Computed values

When AlTi5SiC3 (No. 160) is calculated with r2SCAN meta-GGA, the DOS within ~0.2 eV of EF is 0.328 states/eV per atom.

When NiRu3 (No. 47) (under 7.5 GPa) is calculated with r2SCAN meta-GGA, the DOS within ~0.2 eV of EF is 1.112 states/eV per atom and the mean carrier speed at the Fermi energy is 4.046 10⁵ m/s.

When Ni3PtGe4 (No. 146) is calculated with DFT-LDA, the DOS within ~0.2 eV of EF is 0.432 states/eV per atom.

When CsNSe (No. 38) is calculated with r2SCAN meta-GGA, the DOS within ~0.2 eV of EF is 0.881 states/eV per atom and the mean carrier speed at the Fermi energy is 3.195 10⁵ m/s.

When Ni4Pt2Fe (No. 166) ((0001) in-plane biaxial strain of -2.4%) is calculated with RPBE, the DOS within ~0.2 eV of EF is 1.313 states/eV per atom, the electron spin polarization in an energy window around EF is -72.52 % and the max. atomic spin moment ms is 2.846 Bohr magnetons.

When AlMg (No. 166) is calculated with DFT-LDA, the DOS within ~0.2 eV of EF is 0.411 states/eV per atom and the mean carrier speed at the Fermi energy is 11.66 10⁵ m/s.

When Al6Ti2Ta (No. 21) is calculated with SCAN, the DOS within ~0.2 eV of EF is 1.037 states/eV per atom.

When GaBNP (No. 156) (keeping the AlBNP lattice) is calculated with rev-vdW-DF2, the DOS within ~0.2 eV of EF is 0.211 states/eV per atom.

We ran DFT (PBEsol) on CoMo2 (No. 225) (under 6 GPa) and found that its DOS within ~0.2 eV of EF is 1.219 states/eV per atom.

When a 2D form of Mn2SeTe is calculated with DFT (PBEsol), the DOS within ~0.2 eV of EF is 0.565 states/eV per atom, the electron spin polarization in an energy window around EF is 43.26 % and the max. atomic spin moment ms is 1.478 Bohr magnetons.

We ran DFT (PBE) on Ti4CN3 (C2/m) (+2% biaxial strain in the (010) plane, other dimensions held) and found that its DOS within ~0.2 eV of EF is 0.399 states/eV per atom, its strain energy is 15.15 meV atom⁻¹ and its average of the two in-plane principal stresses (tension taken as positive) is 12.04 GPa.

Experimentally, BiFeO3 (R3c) has an ordered moment of 3.9 μB (for Fe, give or take 0.2, including the spin that spreads onto neighbouring oxygen, at 5 K, by inelastic neutron scattering, on a single crystal). We ran r2SCAN meta-GGA on bismuth ferrite (No. 161) ((10-10) in-plane biaxial strain of -1%) and found that its DOS within ~0.2 eV of EF is 0.390 states/eV per atom, its electron spin polarization in an energy window around EF is -45.61 % and its max. atomic spin moment ms is 3.369 Bohr magnetons.

Experimentally, VNb (alloy, Im-3m) has a shear modulus of 39.7 GPa (Hill average of constants from in-situ neutron diffraction) and a Young's modulus of 109.7 GPa (Hill average of constants from in-situ neutron diffraction). When VNb (No. 221) is calculated with DFT (PBE), the DOS within ~0.2 eV of EF is 1.829 states/eV per atom, the mean carrier speed at the Fermi energy is 3.922 10⁵ m/s, the electron spin polarization in an energy window around EF is -11.44 %, the G_Hill is 22.37 GPa, the Young's modulus (Voigt–Reuss–Hill average) is 64.31 GPa and the second-order elastic constant C11 is 247.1 GPa.

We ran r2SCAN meta-GGA on CuCoC2 (No. 38) (under 4.5 GPa) (remark: doubtful: the run may have ended in a false, metastable or unconverged electronic or spin state) and found that its DOS within ~0.2 eV of EF is 0.527 states/eV per atom and its mean carrier speed at the Fermi energy is 3.045 10⁵ m/s.

When AgCoFeCr (No. 216) (keeping the CrFeCoZn lattice) is calculated with DFT (PBEsol) (remark: doubtful), the DOS within ~0.2 eV of EF is 1.667 states/eV per atom and the electron spin polarization in an energy window around EF is 34.86 %.

We ran AM05 on Al2NP (R-3m) (+0.75% uniaxial strain along [1-100]) and found that its DOS within ~0.2 eV of EF is 0.205 states/eV per atom and its mean carrier speed at the Fermi energy is 8.160 10⁵ m/s.

We ran DFT (PBEsol) on nickel monosilicide (No. 59) (-2.4% axial strain in the [010] direction) and found that its DOS within ~0.2 eV of EF is 0.283 states/eV per atom, its mean carrier speed at the Fermi energy is 5.755 10⁵ m/s, its strain energy is 1.078 meV atom⁻¹ and its tension-positive uniaxial stress is -1.111 GPa.

When VBiSe4 (No. 187) ((0001) in-plane biaxial strain of +1.5%) is calculated with AM05, the DOS within ~0.2 eV of EF is 0.588 states/eV per atom, the electron spin polarization in an energy window around EF is -13.28 % and the max. atomic spin moment ms is 1.036 Bohr magnetons.

When Pd2CaGe2 (No. 139) is calculated with DFT (PBE), the DOS within ~0.2 eV of EF is 0.533 states/eV per atom.

We ran WC on YNi5 (P6/mmm) and found that its DOS within ~0.2 eV of EF is 1.024 states/eV per atom, its electron spin polarization in an energy window around EF is -20.28 % and its max. atomic spin moment ms is 0.343 Bohr magnetons.

When niobium diarsenide (No. 139) is calculated with DFT (PBE), the DOS within ~0.2 eV of EF is 0.495 states/eV per atom and the mean carrier speed at the Fermi energy is 7.888 10⁵ m/s.

We ran DFT-LDA on SnHg2BaO5 (No. 156) (remark: doubtful) and found that its DOS within ~0.2 eV of EF is 0.114 states/eV per atom.

When Au3Pt4 (No. 160) is calculated with DFT (PBE), the DOS within ~0.2 eV of EF is 0.930 states/eV per atom.

When NiCoMn2Ge2 (No. 187) is calculated with r2SCAN meta-GGA, the DOS within ~0.2 eV of EF is 0.523 states/eV per atom, the electron spin polarization in an energy window around EF is -30.53 % and the max. atomic spin moment ms is 3.440 Bohr magnetons.